## NiPtRh6 (Cmmm)
r2SCAN meta-GGA results
volume per atom: 13.6 Å³/atom

## LiTaPt2 (P4/mmm)
r2SCAN meta-GGA results
volume per atom: 14.6 Å³/atom

## FePd3 (P4/mmm)
rVV10 results
volume per atom: 15.0 Å³/atom

## ZrPdGe (P63mc)
HISS+SOC results
volume per atom: 17.5 Å³/atom

## Al5As3Se3 (Pmm2), at 1.5 GPa
r2SCAN meta-GGA results
volume per atom: 23.4 Å³/atom

## Al6Cu3Pt (P3m1), +2.4% biaxial strain in the (0001) plane
PET-OMat-S (machine-learned potential) results
volume per atom: 15.9 Å³/atom

## keatite (SiO2) (P43212)
PET-OMat-S (machine-learned potential) results
volume per atom: 14.5 Å³/atom
experiment: volume = 13.34 Å³/atom (diffraction)

## CuIO2Sr2 (R-3m), -1.6% biaxial strain in the (0001) plane
r2SCAN meta-GGA results
volume per atom: 23.6 Å³/atom